DFT results

DFT-r2SCAN gives Al replacing Sn (AlSn) in TaSn2 (P3_112) (1/18 substitution) an a-axis length of 5.341 angstrom, a lattice constant c of 7.389 angstrom, an average distance from the impurity site to the 10 nearest atoms of 2.963 angstrom and a relative change in volume per atom of -1.284 %.
r²SCAN+D3(BJ) predicts that HfZrTiTe6 (P3m1) has an a-axis length of 3.915 angstrom and a lattice constant c of 19.93 angstrom.
DFT-HSE06 predicts that Cd substituting for Ti (site 2 of 2) in La4Ti3O12 (R-3) (1 in 6) has an a-axis length of 5.594 angstrom, a lattice constant c of 26.31 angstrom, an average distance from the impurity site to the 6 nearest atoms of 2.227 angstrom and a relative change in volume per atom of 2.374 %.
DFT-r2SCAN predicts that Si replacing Ga (SiGa) in MgZrGa2 (P4/mmm) (1/16 substitution) has an a-axis length of 4.230 angstrom, a lattice constant c of 3.977 angstrom, an average distance from the impurity site to the 12 nearest atoms of 2.924 angstrom and a relative change in volume per atom of -0.224 %.
DFT-r2SCAN predicts that Lu replacing Sc (LuSc) in ScNi2Ag (P4/mmm) (25% Lu substitution) has an a-axis length of 3.999 angstrom, a lattice constant c of 3.591 angstrom, an average distance from the impurity site to the 12 nearest atoms of 2.766 angstrom and a relative change in volume per atom of 1.752 %.
DFT-r2SCAN predicts that Mo replacing W (MoW) in Ta3W (P4/mmm) (1/8 substitution) has an a-axis length of 4.615 angstrom, a lattice constant c of 3.264 angstrom, an average distance from the impurity site to the 8 nearest atoms of 2.818 angstrom and a relative change in volume per atom of -0.047 %.
DFT-r2SCAN predicts that Pb4SnTe5 (Immm) has an a-axis length of 4.598 angstrom, a cell length b of 6.503 angstrom, a lattice constant c of 23.00 angstrom, a crystal density of 7.658 g/cm^3, a mean nearest-neighbor separation of 3.236 angstrom and a closest atom–atom distance of 3.201 angstrom.
DFT-r2SCAN gives Sc substituting for Fe in cubic perovskite SrFeO3 (Pm-3m) (1 in 7) an a-axis length of 3.857 angstrom, an average distance from the impurity site to the 6 nearest atoms of 2.048 angstrom and a relative change in volume per atom of 2.383 %.
DFT-r2SCAN predicts that C replacing B (CB) in Ta2Co6B (Fm-3m) (1/4 substitution) has an a-axis length of 7.346 angstrom, an average distance from the impurity site to the 6 nearest atoms of 1.860 angstrom and a relative change in volume per atom of -0.191 %.
DFT-r2SCAN predicts that Hg substituting for Cd (3-fold site) in NaCd4As3 (R-3m) (1 in 16) has an a-axis length of 4.482 angstrom, a lattice constant c of 34.03 angstrom, an average distance from the impurity site to the 3 nearest atoms of 2.636 angstrom and a relative change in volume per atom of 0.412 %.
DFT-r2SCAN predicts that ScGa2AlN4 (Amm2) has an a-axis length of 3.225 angstrom, a cell length b of 6.513 angstrom and a lattice constant c of 9.062 angstrom.
DFT-HSE06 predicts that Ru replacing Si (RuSi) in chalcopyrite-type ZnSiP2 (25% Ru substitution) has an a-axis length of 5.397 angstrom, a lattice constant c of 10.52 angstrom, an average distance from the impurity site to the 4 nearest atoms of 2.249 angstrom and a relative change in volume per atom of 0.244 %.
DFT-HSE06 predicts that VGaO3 (Cmcm) (remark: not the ground state) has an a-axis length of 3.110 angstrom, a cell length b of 12.10 angstrom, a lattice constant c of 5.351 angstrom, a crystal density of 5.562 g/cm^3, a mean nearest-neighbor separation of 1.886 angstrom and a closest atom–atom distance of 1.846 angstrom.
DFT-r2SCAN predicts that O replacing C (OC) in MAX-phase Ti2GaC (1/8 substitution) has an a-axis length of 3.063 angstrom, a lattice constant c of 13.28 angstrom, an average distance from the impurity site to the 6 nearest atoms of 2.116 angstrom and a relative change in volume per atom of -0.880 %.
DFT-r2SCAN predicts that Hf substituting for Nb in Nb3Rh (Pm-3n) (1 in 24) has an a-axis length of 5.156 angstrom, an average distance from the impurity site to the 14 nearest atoms of 3.013 angstrom and a relative change in volume per atom of 0.466 %.
DFT-HSE06 gives TiFeAl2 (F-43m) an a-axis length of 5.939 angstrom, a crystal density of 5.001 g/cm^3, a mean nearest-neighbor separation of 2.571 angstrom and an average distance between Fe and its 8 nearest neighbours of 2.571 angstrom.
DFT-HSE06 predicts that As replacing Al (AsAl) (5-fold site) in andalusite (Al2SiO5) (1/16 substitution) has an a-axis length of 7.869 angstrom, a cell length b of 7.952 angstrom, a lattice constant c of 5.578 angstrom, an average distance from the impurity site to the 5 nearest atoms of 2.022 angstrom and a relative change in volume per atom of 2.136 %.
DFT-r2SCAN gives Pt replacing B (PtB) in Mg3BN3 (P4/mmm) (1/8 substitution) an a-axis length of 3.088 angstrom, a lattice constant c of 7.929 angstrom, an average distance from the impurity site to the 2 nearest atoms of 1.891 angstrom and a relative change in volume per atom of 1.332 %.
DFT-r2SCAN predicts that Nb14WRh (Cmmm) has an a-axis length of 6.516 angstrom, a cell length b of 9.338 angstrom and a lattice constant c of 9.211 angstrom.
DFT-r2SCAN gives Ti replacing Cr (TiCr) in CrCuAl2 (P4/mmm) (1/8 substitution) an a-axis length of 3.919 angstrom, a lattice constant c of 3.563 angstrom, an average distance from the impurity site to the 12 nearest atoms of 2.719 angstrom and a relative change in volume per atom of 2.025 %.
DFT-r2SCAN predicts that Fe5Al8 (I-43m) has an a-axis length of 8.766 angstrom.
r²SCAN+rVV10 gives Te replacing S (TeS) in SnS (P2_1/m) (1/16 substitution) an a-axis length of 4.324 angstrom, a cell length b of 4.034 angstrom, a lattice constant c of 6.009 angstrom, an average distance from the impurity site to the 3 nearest atoms of 2.980 angstrom and a relative change in volume per atom of 2.634 %.
DFT-r2SCAN predicts that BaIr2BP (I4mm) has an a-axis length of 3.940 angstrom and a lattice constant c of 12.06 angstrom.
DFT-HSE06 gives alpha-NaVO3 an a-axis length of 10.69 angstrom, a cell length b of 9.652 angstrom, a lattice constant c of 5.894 angstrom, a crystal density of 2.833 g/cm^3, a mean nearest-neighbor separation of 1.804 angstrom and a lattice parameter β (conventional cell) of 109.9 deg. When NaVO3 (C2/c) is measured, a = 10.543, b = 9.458, c = 5.876 Å (powder XRD, on the paper's own axes) and the density is 2.91 g/cm³ (α, monoclinic, single crystal, directly measured).